DFT results

Al3 In2 N5 (R3m, no. 160) (at 5 GPa) was studied in DFT (PBEsol) (remark: doubtful), where its mean electronic relative permittivity equals 5.913 and its long-wavelength refractive index (mean over directions) equals 2.432.
Rb2YGaBr6 (R-3) (on the lattice of Rb2ScGaBr6) was studied in DD-r²SCANH, where its computed smallest direct gap equals 4.968 eV.
Within DFT (PBEsol), Ga1 In2 La1 O6 (R-3, no. 148) is found to have an elastic constant C33 of 197.4 GPa, an elastic constant C44 of 43.91 GPa, a Poisson's ratio (Hill average) of 0.307, a longitudinal speed of sound in a polycrystal of 5.729 km/s, a transverse speed of sound in a polycrystal of 3.024 km/s and an elastic Debye temperature of 415.1 K.
Lu1 P3 Y1 Zr1 (Cmcm, no. 63) was studied in r2SCAN meta-GGA, where its volume equals 20.6 Å³ per atom.
Li2H4O2BrI (Pmm2) was studied in DFT (PBEsol), where its energy of formation equals -1.30 eV per atom.
Ruddlesden-Popper Sr2TiO4 (biaxially strained by +1% in the (110) plane) was studied in r2SCAN meta-GGA, where its lowest optical phonon at the zone centre (negative if imaginary) equals 109.0 cm⁻¹, its mean lattice thermal conductivity at 300 K equals 5.766 W/(m K), its lattice thermal conductivity across the c axis at 300 K equals 6.433 W/(m K), its lattice thermal conductivity along the c axis at 300 K equals 4.433 W/(m K) and its mean lattice thermal conductivity at 300 K with a single isotope of each element equals 5.786 W/(m K). As measured, Sr2TiO4 (I4/mmm) has a thermal conductivity of 2.9 W/(m K) (film, 200 nm, along c, 295 K, time-domain thermoreflectance).
Cd3 Se1 Te3 Zn1 (Cm, no. 8) was studied in r2SCAN meta-GGA, where its volume equals 31.8 Å³ per atom.
Ca1 La1 Li1 S3 (C2/m, no. 12) was studied in HSE06 hybrid DFT, where its computed band gap equals 2.44 eV.
Within rVV10, Cd1 Na1 O4 P1 (I-4, no. 82) (biaxially strained by +1.5% in the (100) plane) is found to have a computed band gap of 2.85 eV.
Within PET-MAD-S 1.6 (machine-learned potential), Cd1 Mg1 O2 (I-42d, no. 122) is found to have a volume of 13.8 Å³ per atom.
Cd1 Ge1 O6 Te1 (P312, no. 149) was studied in LAK, where its volume equals 12.3 Å³ per atom.
Within r2SCAN meta-GGA, Sr2Zn2GeSn (P-6m2) (on the lattice of Ba2Zn2GeSn) is found to have a mean distance to the nearest neighbour of 2.934 Å and a mean distance from the Sr site to its 12 nearest neighbours of 3.617 Å.
Within DFT (PBEsol), C2 Si1 Ti1 (P63mc, no. 186) is found to have an energy of formation of -0.10 eV per atom.
As2 Hf1 Ti2 Zr1 (I4mm, no. 107) was studied in MACE-MPA-0 (machine-learned potential), where its volume equals 17.3 Å³ per atom.
Mo1 S3 (Imma, no. 74) (biaxially strained by -1% in the (001) plane) was studied in r2SCAN meta-GGA (remark: without LO-TO splitting), where its top optical phonon equals 461 cm⁻¹.
Within r2SCAN meta-GGA, BaSr3ZnAu (Pmm2) is found to have a density of states within about 0.4 eV of the Fermi level of 1.109 states/eV per atom and a highest zone-centre vibration of the computed cell of 118.5 cm⁻¹.